DFT results

Formula & Space group & System & Method & Remark & Calculated smallest direct gap [eV] & observed \\
\hline
Cd5STe4 & R3m & +0.8% uniaxial strain along [11-20] & PBEsol & - & 0.244 & - \\
AsGaInP & R3m & - & HSE06 & - & 0.693 & - \\
CdZnSSe & P3m1 & +2% biaxial strain in the (0001) plane, other dimensions held & HSE06@PBE & - & 1.408 & Cd0.5Zn0.5S0.5Se0.5 (wurtzite, P63mc): band gap 2.45 eV (film, 300 K, optical transmission) \\
AgNbO3 & Fd-3m & - & HSE06 & - & 3.141 & AgNbO3 (Pbcm): optical gap 2.8 eV (roughly, at an unstated temperature, by optical absorption, on a polycrystal) \\
ReSTe & F-43m & - & PBE & doubtful: the gap is so narrow that the bands may be crossed or inverted & 0.696 & - \\
MgBa2TeO6 & Fm-3m & on the lattice of MgPb2TeO6 & HSE06 & - & 3.923 & - \\
AlB2In3N6 & Cm & - & LDA & - & 0.771 & - \\
CdO6Zn5 & P3m1 & -1% (0001) biaxial strain & HSE06@PBE & - & 1.700 & - \\
O3Sc2 & R3m & uniaxially strained by +2.4% along [11-20] & PBEsol0 & - & 5.881 & unstrained O3Sc2 (cubic, Ia-3): band gap 6.0 eV \\
Cd2Se3TeZn2 & P3m1 & - & PBE & - & 0.557 & - \\
Al3AsP2 & P3m1 & - & GW (G0W0 from PBE) & - & 3.267 & - \\
monoclinic Ge2In2O7 & - & at p = 6 GPa & PBEsol & - & 2.279 & Ge2In2O7 (C2/m) at ambient pressure: band gap 4.43 eV \\